Formula & Symmetry & Case & Theory & V/N [Å3/atom] & lab value \\
\hline
Mn$_{3}$O$_{2}$F$_{2}$ & I4$_{1}$md & - & r2SCAN+U & 13.1 & - \\
YTiSi & P4/nmm & - & r2SCAN meta-GGA & 20.7 & - \\
NaTi$_{2}$VSe$_{4}$ & C2/m & - & r2SCAN meta-GGA & 19.6 & - \\
TiV$_{2}$B & Cmcm & - & DFT (PBE) & 12.1 & - \\
CaBiMn$_{2}$O$_{6}$ & P2$_{1}$/m & - & r2SCAN meta-GGA & 11.1 & - \\
Mn$_{2}$VS$_{3}$ & P6$_{3}$/mcm & - & r2SCAN meta-GGA & 16.7 & - \\
RbHgAuI$_{6}$ & I$\bar{4}$m2 & - & HSEsol & 48.5 & - \\
RbEuBr$_{3}$ & Pnma & - & r2SCAN+rVV10 & 36.8 & - \\
LiMnO2 & Pmmn & - & r2SCANh & 9.1 & volume 9.23 Å³/atom (diffraction) \\
Fr$_{4}$CsAgBi$_{2}$ & R$\bar{3}$m & - & r2SCAN+rVV10 & 48.5 & - \\
CaCu$_{2}$F$_{7}$ & C2/c & - & r2SCAN meta-GGA & 13.8 & - \\
Ta5VSe3 & Pmmn & no spin & r2SCAN+rVV10 & 18.4 & - \\
CaTi$_{4}$O$_{9}$ & I$\bar{4}$ & - & r2SCAN meta-GGA & 11.3 & - \\
Ti$_{3}$ZnSb$_{2}$ & P$\bar{4}$m2 & - & r2SCAN meta-GGA & 18.6 & - \\
InWO3F3 & R3 & - & r2SCAN+rVV10 & 13.7 & - \\
Cs10Ni2O4Te3 & Pmmm & - & DFT (PBE) & 39.7 & - \\
Rb2PtSbAs & Pnma & - & r2SCAN meta-GGA & 36.5 & - \\
MnIr$_{3}$ & P6$_{3}$/mmc & - & r2SCAN meta-GGA & 13.9 & - \\
SrSmCuSe$_{3}$ & Cmcm & - & DFT (PBE) & 25.6 & - \\
BeIn2S4 & I-4 & - & r2SCAN meta-GGA & 22.3 & - \\
Mo$_{3}$B & P422 & - & r2SCAN meta-GGA & 13.2 & - \\
matlockite-type strontium fluoroiodide & - & - & HSEsol & 26.4 & - \\
PaMn2P2 & Pnma & - & DFT (PBE) & 15.5 & - \\
MgCdSi2P4 & Pc & - & r2SCAN meta-GGA & 21.1 & - \\
FeGaN$_{2}$ & I$\bar{4}$2d & - & r2SCAN+rVV10 & 11.2 & - \\
CoMnO$_{2}$(OH)$_{2}$ & Fdd2 & - & r2SCAN+U & 7.8 & - \\
Rb$_{2}$FeO(PO$_{4}$) & Cc & - & r2SCAN+U & 18.1 & - \\
Cs2HfCl6 & Fm-3m & - & HSEsol & 31.3 & - \\
TiFeCo$_{4}$Ge$_{2}$ & R$\bar{3}$m & - & r2SCAN meta-GGA & 11.9 & - \\
Cd3SbSe4I & P63mc & - & r2SCAN+D4 & 30.1 & - \\
NaVP2S6 & Fdd2 & - & r2SCAN meta-GGA & 23.9 & - \\
GdBiF$_{6}$ & P2$_{1}$/m & - & r2SCAN meta-GGA & 13.0 & - \\